First-principles data

Within SevenNet-0 (machine-learned potential), Li2PbO2 in C2/c is found to have a volume of 15.1 Å³/atom.
Within PBEsol, Zn3SSe2 in I-4m2 (-1% axial strain in the [001] direction) is found to have a volume of 21.3 Å³/atom.
Within PBEsol+D3, LiAgCO3 in P21 (P21 configuration, 67% heteroatomic pairs) is found to have a volume of 10.6 Å³/atom.
Within PBEsol, Pt5Se4 in P21/c (-4.5% biaxial strain in the (001) plane) is found to have a volume of 17.6 Å³/atom. In the lab, unstrained Pt5Se4 (P21/c) shows a volume of 18.35 Å³/atom (diffraction).
SnSi3O8 in Immm was studied in rigid-ion Morse (force field), where its volume equals 9.2 Å³/atom.
magnesium metastannate in R3m (-2% isotropic strain within the (0001) plane) was studied in optB88-vdW, where its volume equals 13.6 Å³/atom.
HfZr2VN4 in Pmm2 was studied in PET-OMat-S (machine-learned potential), where its volume equals 11.3 Å³/atom.
TaNbRu6 in P4/mmm was studied in PBEsol, where its volume equals 14.3 Å³/atom.
WMoO6 in Cmm2 (-1% axial strain in the [100] direction) was studied in PBE, where its volume equals 14.4 Å³/atom.
fluorite TiO2 in Fm-3m was studied in PBE, where its volume equals 9.4 Å³/atom. As measured, TiO2 (P42/mnm) has a volume of 10.41 Å³/atom (diffraction).
SnSi6C3 in Cm (pressurized to 6 GPa) was studied in PBEsol, where its volume equals 13.1 Å³/atom.
Within PET-MAD-S 1.6 (machine-learned potential), Mg2TiSiO6 in R3 (-1% axial strain in the [1-100] direction) is found to have a volume of 9.4 Å³/atom.
YMoSi in P4/nmm was studied in SevenNet-0 (machine-learned potential), where its volume equals 19.6 Å³/atom.
TiCo6Ge3Si3 in P3m1 was studied in PBE, where its volume equals 12.4 Å³/atom.
Within SevenNet-l3i5 (machine-learned potential), Pb2FeTeO6 in Fm-3m is found to have a volume of 13.5 Å³/atom.
FeGa2 in P4/mmm was studied in PBE, where its volume equals 14.8 Å³/atom.
Within PBEsol, NaCuH2O2 in C2 is found to have a volume of 10.9 Å³/atom.
Within PBE, Na2ZnMnO4 in P-6m2 is found to have a volume of 13.2 Å³/atom.
Within rigid-ion Morse (force field), SnSiO4 in Cc (remark: doubtful: it relaxed to a cell whose proportions differ from the given one's by over 8%) is found to have a volume of 16.5 Å³/atom.
Within PBEsol, RhCu3Al8 in C2 is found to have a volume of 14.7 Å³/atom.
Within r²SCAN, wurtzite magnesium monoxide is found to have a volume of 11.8 Å³/atom. In experiments on MgO (Fm-3m), the volume is 9.35 Å³/atom (300 K, diffraction).
Within PET-OMat-S (machine-learned potential), NiSnBi2O8 in C2/m is found to have a volume of 13.6 Å³/atom.
Within PBEsol, lanthanum lutetium oxide in P3m1 is found to have a volume of 14.3 Å³/atom.
Within PET-OMAD-S (machine-learned potential), KO4Cl in I41/a is found to have a volume of 15.1 Å³/atom. Experiment gives KO4Cl (Pnma) a volume of 14.80 Å³/atom (120 K, diffraction).